r2SCAN+D3 run on palladium(II) selenide (P4_2/mbc, no. 135) finished: theoretical direct gap Eg^dir = 0.51 eV
HSE06, corrected for spin-orbit coupling run on BiTaO4 (Pnna) finished: theoretical direct gap Eg^dir = 4.26 eV; vs lab value: BiTaO4 (P-1): band gap = 3.06 eV (powder, UV-vis diffuse reflectance)
PBE0 run on CaPtO3 (Cmcm, no. 63) finished: theoretical direct gap Eg^dir = 4.04 eV
B3LYP run on chalcopyrite ZnSiAs2 (I-42d) finished: theoretical direct gap Eg^dir = 1.85 eV; vs lab value: smallest direct gap = 2.12 eV (chalcopyrite, 300 K, A transition, pseudodirect material)